First-principles data

Crystal & Symmetry & Theory & Volume [Å³ per atom] & observed \\
\hline
Rh2PdZn3 & #123 & DFT (PBEsol) & 13.3 & - \\
SrTe3 & #113 & PET-OMat-S (machine-learned potential) & 33.3 & - \\
Rb3AuSn4 & #59 & MACE-MPA-0+D3(BJ) (machine-learned potential) & 37.6 & - \\
indium & #213 & SevenNet-l3i5 (machine-learned potential) & 28.2 & In (I4/mmm): volume = 26.02 Å³/atom (diffraction) \\
Nb2W3Mo4 & #164 & DFT (PBEsol) & 15.9 & - \\
Mg2CdAg3Cu2 & #21 & hybrid DFT (HSE06) & 16.9 & - \\
La2SbTe3 & #129 & MACE-MPA-0 (machine-learned potential) & 32.0 & - \\
hexagonal perovskite Ba5Nb4O15 & - & DFT (PBEsol) & 14.1 & volume = 14.28 Å³/atom (298 K, diffraction) \\